Calculated properties

With GFN1-xTB (tight binding), we obtain for orthorhombic TaMo3S8 (space group Imm2) (remark: doubtful: it relaxed to a cell whose proportions differ from the given one's by over 8%) a V/N of 17 A^3/atom.

With SevenNet-l3i5 (machine-learned potential), we obtain for alpha-cadmium(II) sulfate a V/N of 13 A^3/atom. As measured, it has a volume of 12.12 Å³/atom (diffraction).

With SCAN, we obtain for cubic InS (indium(II) sulfide) (space group F-43m) a calculated band gap Eg of 0.0 eV. In experiments on InS (Pnnm), the band gap is 1.9 eV (single crystal, 300 K, optical measurements).

With DFT-PBE, we obtain for hexagonal Zr6FeTe2 (space group P-62m) (+1.5% biaxial strain in the (0001) plane) a V/N of 22 A^3/atom.

Calculations on rhombohedral ordered Si0.5Ge0.5 (space group R3m) with WC yield a direction-averaged hole mass mh (harmonic mean) of 0.152 mₑ.

With DFT-PBE, we obtain for orthorhombic SrFePd3C (space group Pnma) a formation energy from the elements of 0.0 eV atom⁻¹.

Calculations on Fe3Ni2 (space group C2/m) (-0.75% uniaxial strain along [001]) with DFT-PBE yield a DOS near EF (about ±0.2 eV) of 1.053 states/eV per atom, a spin polarization near the Fermi level of -59.47 %, a largest local spin magnetic moment μ_spin of 2.619 μ_B, an E(ε) − E(0) of 0.728 meV per atom and a stress along the uniaxial loading direction (positive for tension) of -2.464 GPa. Experiment gives unstrained Fe0.6Ni0.4 (alloy, Fm-3m) an ordered moment of 2.44 μB (polycrystal, for Fe, 298 K, disordered, neutron scattering).

Calculations on rhombohedral ordered In0.5Ga0.5AlO3 (space group R3) (+2% biaxial strain in the (0001) plane) with SevenNet-l3i5+D3(BJ) (machine-learned potential) yield an E(ε) − E(0) of 10.93 meV per atom and a mean biaxial stress (tension positive) of 8.617 GPa.

Calculations on cubic ScGaO3 (space group Pm-3m) with DFT (r2SCAN) yield a DOS near EF (about ±0.2 eV) of 0.836 states/eV per atom, a Hill shear modulus of 21.75 GPa, a polycrystalline Young's modulus (Hill) of 61.57 GPa, an elastic tensor component C11 of 238.6 GPa, an elastic tensor component C12 of 62.70 GPa and an elastic tensor component C44 of 3.75 GPa.

With PW91, we obtain for CrN (space group I4/mmm) (-1.2% biaxial strain in the (001) plane) a DOS near EF (about ±0.4 eV) of 0.601 states/eV per atom and a largest local spin magnetic moment μ_spin of 1.922 μ_B. When unstrained CrN (phase not stated) is measured, the ordered moment is 2.4 μB (for Cr, 77 K).

With DFT-PBE, we obtain for rhombohedral PbCdS2 (space group R3m) a formation energy from the elements of -0.5 eV atom⁻¹.

Calculations on orthorhombic ordered Hf0.5Zr0.5Si (space group Pmn21) with DFT-PBEsol yield a DOS near EF (about ±0.4 eV) of 0.290 states/eV per atom.

With MACE-MPA-0 (machine-learned potential), we obtain for T2-V5B2Si (+2% uniaxial strain along [001]) a V/N of 11 A^3/atom. As measured, unstrained V5B2Si (I4/mcm) has a volume of 11.38 Å³/atom (diffraction).

With rev-vdW-DF2, we obtain for tetragonal ordered PbS0.6Te0.4 (space group I4/mmm) (+0.75% biaxial strain in the (110) plane) a V/N of 32 A^3/atom.

With DFT-PBEsol, we obtain for Cs2SnGeBr6 (space group P4/mmm) (+0.75% shear strain between [100] and [001]) an E(ε) − E(0) of 0.038 meV per atom and a shear stress σs of 0.048 GPa.

With DFT-PBE, we obtain for orthorhombic TaW (space group Cmmm) a wavenumber of the lowest-lying optical phonon at the Brillouin zone centre (negative if imaginary) of 137.5 cm^-1.

With PET-MAD-S 1.6 (machine-learned potential), we obtain for trigonal ordered Si1.5Ge0.5C (space group P3m1) a wavenumber of the lowest-lying optical phonon at the Brillouin zone centre (negative if imaginary) of 38.20 cm^-1.

Calculations on a sheet of Sn3Se4S2 (-2% uniaxial strain in its plane, at right angles to a shortest lattice vector) with DFT (r2SCAN) yield an in-plane transverse strain of 0.482 %.

Calculations on rhombohedral AuAgAl (space group R3m) with PET-OMat-S (machine-learned potential) yield a V/N of 17 A^3/atom.

Calculations on Rb3KMn2O6 (space group P63/mcm) with PBE+U yield a lattice parameter a of 5.754 angstrom and a cell parameter along the c axis of 12.70 angstrom.

With HSEsol, we obtain for orthorhombic HfZr2SiO8 (space group Cmm2) a calculated band gap Eg of 4.1 eV.

With PW91, we obtain for MnTaP2 (space group P-3m1) a magnetic moment of 0.5 μ_B/atom.

With optB88-vdW, we obtain for monoclinic K2AuF4 (space group C2/m) a calculated band gap Eg of 0.0 eV.

With MACE-MPA-0 (machine-learned potential), we obtain for tetragonal Li2PdH4 (space group I4/mmm) (-3% biaxial strain in the (001) plane) an E(ε) − E(0) of 4.818 meV per atom and a mean biaxial stress (tension positive) of -2.720 GPa.